DFT results

We ran LDA on ordered InTe0.5Se0.5 (#8) (Cm atomic arrangement with 41% mixed pairs) (remark: doubtful: it includes the strain energy of another functional's geometry) and found that its energy relative to the Cm ordering with 48% unlike pairs is -0.201 meV per atom. When VPd3 (#139) is calculated with LAK, the D(E) averaged from about 0.2 eV below to about 0.2 eV above EF is 0.778 states/eV per atom, the spin polarization near the Fermi level is 42.92 % and the maximum local spin moment is 1.662 μB. We ran RPBE on cubic SrTiO3 (#221) and found that its polycrystalline shear modulus in the Voigt-Reuss-Hill approximation is 103.1 GPa, its Hill Young's modulus EH is 251.8 GPa, its elastic constant C11 is 282.4 GPa, its elastic constant C12 is 85.02 GPa and its elastic constant C44 is 106.1 GPa. Experimentally, it has a shear modulus of 115 GPa, a Young's modulus of 285 GPa, a C11 of 315.6 GPa (single crystal, 300 K), a C12 of 102 GPa (cubic, single crystal, 298 K) and a C44 of 123.6 GPa (cubic, single crystal). We ran PET-OMat-S (machine-learned potential) on SrHfSb2Se2 (#99) (same cell size and shape as SrHfSb2Te2) and found that its lowest zone-centre optic mode frequency (negative when imaginary) is -68.00 1/cm. We ran GGA-PBE on KNaGeF6 (#216) and found that its εs is 5. We ran GGA-PBEsol on MgCdZnO3 (#8) (+1% (001) biaxial strain) (remark: doubtful) and found that its hole effective mass (harmonic mean over directions) is 0.603 m₀. When an atomically thin sheet of InS (in-plane uniaxial ε = +1.5%, ⊥ shortest lattice translation, other dimensions kept constant) is calculated with MACE-MPA-0 (machine-learned potential), the ΔE vs. the undeformed cell is 1.577 meV per atom and the σ2D (uniaxial, tensile positive) is 0.984 N/m. We ran GGA-PBE on TiNb2CN2 (Imm2) (+2.25% uniaxial strain along [001], other dimensions held) and found that its calculated VBM–CBM gap is 0.0 eV. When Nd2Au2GaBi (#187) is calculated with r²SCAN, the DOS at the Fermi level is 1.512 states/eV per atom, the spin polarization near the Fermi level is 76.12 % and the maximum local spin moment is 3.392 μB. We ran PET-OMAD-S (machine-learned potential) on CdTe and found that its bulk modulus K is 41 GPa. In experiments on it, the bulk modulus is 44.5 GPa (zincblende). When Sn3S2Se4 (#156) is calculated with PBE+D3(BJ), the electron effective mass is 0.30 m₀. When Bi2FeAlO6 (R3) (-1% uniaxial strain along [0001]) is calculated with GGA-PBEsol (remark: not the ground state), the maximum local spin moment is 3.950 μB, the ΔE vs. the undeformed cell is 0.687 meV per atom and the uniaxial stress (tension positive) is -1.572 GPa. We ran GGA-PBE on FeCoNi (#107) (+1% (100) biaxial strain) and found that its D(E) averaged from about 0.2 eV below to about 0.2 eV above EF is 1.127 states/eV per atom, its Fermi velocity averaged over the Fermi surface is 2.560 10⁵ m/s, its spin polarization near the Fermi level is -70.91 %, its maximum local spin moment is 2.640 μB, its ΔE vs. the undeformed cell is 1.752 meV per atom and its average in-plane stress (σxx + σyy)/2 (tensile > 0) is 2.898 GPa. When alpha-quartz SiO2 is calculated with rSCAN, the calculated direct band gap is 6.487 eV. Experiment gives SiO2 (P42/mnm) an optical gap of 8.75 eV (single crystal, 290 K, optical absorption threshold). We ran PBE+D3(BJ) on W2Mo2S5Se3 (#6) (+2.4% axial strain in the [100] direction) and found that its maximum distance from Mo to its first-shell neighbors is 2.551 Å and its mean strain normal to the load axis is -0.415 %. We ran GGA-PBE on BaTiTe2H2 (#25) (+0.75% (100) biaxial strain) and found that its unit-cell parameter a is 3.831 Å, its cell length b is 4.232 Å, its c-axis lattice parameter is 7.642 Å, its density is 5.929 g/cm^3, its mean distance to the closest neighbouring atom is 2.361 Å and its shortest center-to-vertex distance in the H coordination polyhedron is 1.810 Å. When Hg4BeTe5 (#44) is calculated with vdW-DF-cx, the E_f is -0.1 eV atom⁻¹. We ran PBE0@PBE on ordered Ge0.25Si0.75O2 (#143) (-1.5% equibiaxial strain in (0001), other strain components zero) and found that its calculated VBM–CBM gap is 7.6 eV. When MgCdTe2 (P3m1) is calculated with HSE06@PBE, the calculated direct band gap is 2.221 eV. We ran GGA-PBEsol on an atomically thin sheet of ordered WS0.25Te1.75 and found that its D(E) averaged from about 0.2 eV below to about 0.2 eV above EF is 0.231 states/eV per atom. When Ge3As4 (I-43d) (+1.6% biaxial strain in the (001) plane) is calculated with r²SCAN, the ΔE vs. the undeformed cell is 1.752 meV per atom and the average in-plane stress (σxx + σyy)/2 (tensile > 0) is 0.837 GPa. We ran GGA-PBE on IrNiSi2 (#31) and found that its cell volume per atom is 14 Å3/atom. We ran PET-OMat-S (machine-learned potential) on Li4MnCo3O8 (#166) (-2% (0001) biaxial strain) and found that its ΔE vs. the undeformed cell is 7.704 meV per atom and its average in-plane stress (σxx + σyy)/2 (tensile > 0) is -7.599 GPa. We ran PET-OMat-S+D3(BJ) (machine-learned potential) on InBAl2P4 (Pm) (on the lattice of InBAl2As4) (remark: without LO-TO splitting) and found that its ω_max(Γ) is 556 1/cm.